{"formula": "Y3MgAu3In2", "sg": "Amm2", "xc": "r²SCAN", "volume [Å³/atom]": 22.7}
{"formula": "La4Ir2Cu", "sg": "C2/m", "xc": "r²SCAN", "volume [Å³/atom]": 29.0}
{"formula": "CoNi", "sg": "I41/amd", "xc": "r²SCAN", "volume [Å³/atom]": 10.6}
{"formula": "CaRh2Si", "sg": "P63/mmc", "xc": "r²SCAN", "volume [Å³/atom]": 16.7}
{"formula": "SrAg2CuF6", "sg": "P21/c", "xc": "r²SCAN", "volume [Å³/atom]": 14.7}
{"formula": "Sr3Ni4Sn4", "sg": "Immm", "xc": "r²SCAN", "volume [Å³/atom]": 23.7}
{"formula": "Na2TbPuTe4", "sg": "P2/m", "xc": "r2SCAN+rVV10", "volume [Å³/atom]": 31.8}
{"formula": "CaPd2In4", "sg": "Pnma", "xc": "r²SCAN", "volume [Å³/atom]": 21.7}
{"formula": "C17H13ClN2O", "sg": "P-1", "xc": "r2SCAN+rVV10", "volume [Å³/atom]": 10.4}
{"formula": "CaScCo4", "sg": "F-43m", "xc": "r²SCAN", "volume [Å³/atom]": 14.6}
{"formula": "La2IrCl", "sg": "R-3m", "xc": "r2SCAN+rVV10", "volume [Å³/atom]": 27.9}
{"formula": "MgNiP4O12", "sg": "C2/c", "xc": "r2SCAN+U", "volume [Å³/atom]": 11.7}
{"formula": "CaSc2MgAu4", "sg": "R-3m", "xc": "r²SCAN", "volume [Å³/atom]": 19.9}
{"formula": "CuHF3", "sg": "P21/c", "xc": "r²SCAN", "volume [Å³/atom]": 10.4}
{"formula": "TaFeZn", "sg": "R-3m", "xc": "r²SCAN", "volume [Å³/atom]": 13.9}
{"formula": "C15H9NO6", "sg": "P-1", "xc": "r2SCAN+rVV10", "volume [Å³/atom]": 9.5}
{"formula": "K2SmP2S7", "sg": "C2", "xc": "r2SCAN+rVV10", "volume [Å³/atom]": 26.1}
{"formula": "Sr4MgSi2N6", "sg": "Fddd", "xc": "r²SCAN", "volume [Å³/atom]": 15.4}
{"formula": "La3Zn2In", "sg": "Cmmm", "xc": "r²SCAN", "volume [Å³/atom]": 28.1}
{"formula": "LaFe3Ga2", "sg": "P6/mmm", "xc": "r²SCAN", "volume [Å³/atom]": 16.5}
{"formula": "ErYCl3", "sg": "C2/m", "xc": "r2SCAN+rVV10", "volume [Å³/atom]": 25.0}
{"formula": "Y3GaAl2", "sg": "P-3m1", "xc": "r²SCAN", "volume [Å³/atom]": 23.1}
{"formula": "Cs2NaCrBr6", "sg": "P-3m1", "xc": "r2SCAN+U+rVV10", "volume [Å³/atom]": 32.5}
{"formula": "Li2Pd3Ag4", "sg": "C2/m", "xc": "r²SCAN", "volume [Å³/atom]": 15.6}
{"formula": "Fr2NaAsF6", "sg": "Fm-3m", "xc": "r²SCAN", "volume [Å³/atom]": 18.2}
{"formula": "CaH4I2O10·4H2O", "sg": "C2/c", "xc": "r2SCAN+rVV10", "volume [Å³/atom]": 9.1}
{"formula": "Sr7Sn3N2", "sg": "Cmmm", "xc": "r²SCAN", "volume [Å³/atom]": 29.1}
{"formula": "KNaUBr6", "sg": "P-31c", "xc": "r2SCAN+U", "volume [Å³/atom]": 37.5}
{"formula": "Gd2CoGa8", "sg": "P4/mmm", "xc": "r²SCAN", "volume [Å³/atom]": 17.9}
{"formula": "PbNbF6", "sg": "C2/m", "xc": "r²SCAN", "volume [Å³/atom]": 19.8}
{"formula": "herbertsmithite (Cu3Zn(OH)6Cl2)", "measured": "volume 10.51 Å³/atom (130 K, diffraction)", "xc": "r2SCAN+U", "volume [Å³/atom]": 10.5}
{"formula": "K2NiIO6", "sg": "C2/m", "xc": "r²SCAN", "volume [Å³/atom]": 15.4}